We ran r²SCAN on hexagonal SnAuCe (#186) and found that its density of states within about 0.2 eV of the Fermi level is 0.667 states/eV per atom, its spin polarisation near the Fermi level is 88.22 % and its largest spin moment on one atom is 0.956 μB.
We ran PET-OMat-S (machine-learned potential) on TaNbC2 (P-6) (+0.75% uniaxial strain along [0001]) and found that its energy relative to the unstrained cell is 1.091 meV/atom and its uniaxial stress, positive in tension is 3.759 GPa.
We ran PBE on rock-salt TlBr (Fm-3m) (-1.2% uniaxial strain along [001]) and found that its lowest optical phonon at the zone centre (negative if imaginary) is 44.98 cm⁻¹ and its mean electronic relative permittivity is 4.638. When unstrained TlBr (Pm-3m) is measured, the electronic permittivity is 5.34 (290 K).
When trigonal ZrHfSiN3 (#156) is calculated with SevenNet-l3i5 (machine-learned potential), the lowest optical phonon at the zone centre (negative if imaginary) is 112.3 cm⁻¹.
We ran r²SCAN on orthorhombic Cu2CsCl3 (#63) (+4.5% biaxial strain in the (001) plane, other dimensions held) and found that its calculated smallest direct gap is 2.214 eV. In the lab, Cu2CsCl3 (Cmcm) shows an optical gap of 4.33 eV (film, 90 K, optical absorption).
When orthorhombic Zr2AlKO6 (#38) (started as Cm) is calculated with r²SCAN, the volume is 18.0 Å³/atom.
When monoclinic Si3Ge3N8 (#6) (-2.25% biaxial strain in the (001) plane, other dimensions held) is calculated with PBEsol, the mean distance to the nearest neighbour is 1.740 Å, the shortest distance from N to its first shell of neighbours is 1.704 Å and the longest distance from N to its first shell of neighbours is 1.835 Å.
When hexagonal RuZrSi (#189) (+3% biaxial strain in the (11-20) plane) is calculated with PET-MAD-S 1.6 (machine-learned potential), the volume is 16.5 Å³/atom. When unstrained RuZrSi (P-62m) is measured, the volume is 15.78 Å³/atom (diffraction).
When monoclinic Al2GaBAs4 (#8) (at 1 GPa) is calculated with optB88-vdW (remark: doubtful: the gap is so narrow that the bands may be crossed or inverted), the calculated smallest direct gap is 0.582 eV.
We ran PBEsol on CeTe (Fm-3m) (-1.5% biaxial strain in the (001) plane) and found that its volume is 29.4 Å³/atom. Measurements on unstrained CeTe (Fm-3m) find a volume of 31.95 Å³/atom (diffraction).
When SnSi3O8 (R3m) is calculated with PBEsol, the mean electron effective mass is 0.76 m_e.
We ran PBE on Ni4GeSi3 (R3) (-2.4% biaxial strain in the (0001) plane) and found that its volume is 11.7 Å³/atom.
When rhombohedral ZnBe3S2Te2 (#160) is calculated with vdW-DF-cx, the volume is 19.7 Å³/atom.
When a two-dimensional structure of PtAsF (+3% uniaxial strain in its plane, at right angles to a shortest lattice vector) is calculated with PBE (remark: doubtful), the electron affinity is 4.12 eV.
When rhombohedral SnGe5Si2 (#160) (at 3 GPa) is calculated with PBE, the lattice constant a is 4.039 Å, the lattice constant c is 39.61 Å, the density is 4.790 g/cm³, the mean distance to the nearest neighbour is 2.434 Å, the shortest distance from Ge to its first shell of neighbours is 2.448 Å and the longest distance from Ge to its first shell of neighbours is 2.635 Å.
When tetragonal Bi4Au (#125) is calculated with MACE-MPA-0 (machine-learned potential) (remark: without LO-TO splitting), the highest zone-center phonon frequency is 82 cm-1.
We ran LDA on TiPBr (P-6m2) and found that its volume is 21.4 Å³/atom.
When trigonal GaIn3Se4 (#156) (+2% uniaxial strain along [11-20], other dimensions held) is calculated with HSE06@PBE, the calculated smallest direct gap is 0.809 eV.
We ran MACE-MPA-0 (machine-learned potential) on NbWAl10 (P312) (remark: without LO-TO splitting) and found that its highest zone-center phonon frequency is 347 cm-1.
We ran PET-OMat-S (machine-learned potential) on cubic barium titanate (+1.2% biaxial strain in the (111) plane) and found that its energy relative to the unstrained cell is 4.131 meV/atom and its mean in-plane stress, positive in tension is 4.116 GPa.
We ran r²SCAN on gray antimony (Sb) (-0.75% uniaxial strain along [1-100]) and found that its energy relative to the unstrained cell is 0.388 meV/atom and its uniaxial stress, positive in tension is -0.488 GPa.
When trigonal AlScIn4As5N (#156) is calculated with PET-OMat-S (machine-learned potential), the volume is 26.0 Å³/atom.
We ran PET-OMat-S (machine-learned potential) on trigonal InBP2 (#156) and found that its elastic constant C44 is 45.32 GPa.
When trigonal H2CdO2 (#164) (-2.4% biaxial strain in the (0001) plane) is calculated with PBE+D3(BJ), the lowest optical phonon at the zone centre (negative if imaginary) is 242.8 cm⁻¹, the mean electronic relative permittivity is 3.509, the long-wavelength refractive index (mean over directions) is 1.873 and the birefringence (extraordinary less ordinary index) is -0.174. Measurements on unstrained H2CdO2 (P-3m1) find a refractive index of 1.7 (at 589 nm, least principal value).
When Ga2Se2Te (R-3m) is calculated with HSE03, the calculated band gap is 0.00 eV.
We ran GFN1-xTB (tight binding) on Mo4Se3S5 (Cm) (-2.4% biaxial strain in the (100) plane) (remark: doubtful: it relaxed to a cell whose proportions differ from the given one's by over 8%) and found that its mean electron effective mass is 1.07 m_e.
We ran rVV10 on trigonal ZnGe2HfO5 (#156) and found that its elastic constant C33 is 29.50 GPa, its elastic constant C44 is 2.89 GPa and its Poisson's ratio (Hill average) is 0.364.
We ran PBE+U on monoclinic Mn8Rb2O17 (#12) and found that its largest spin moment on one atom is 3.430 μB.
We ran PBE on rhombohedral Cd2PI (#166) and found that its volume is 26.3 Å³/atom.
We ran PET-OMat-S (machine-learned potential) on rhombohedral B4Ge (#166) and found that its shear modulus (Hill average) is 106.4 GPa, its Young's modulus (Hill average) is 252.5 GPa, its elastic constant C11 is 310.6 GPa, its elastic constant C12 is 100.4 GPa, its elastic constant C13 is 22.17 GPa and its elastic constant C33 is 306.4 GPa.
We ran PBE on rhombohedral Sn5As3 (#160) and found that its volume is 26.1 Å³/atom.
When hexagonal SnRu2Si (#187) (on the lattice of Fe2SnSi) is calculated with PBEsol, the mean distance to the nearest neighbour is 2.479 Å and the mean distance from the Ru site to its 10 nearest neighbours is 2.507 Å.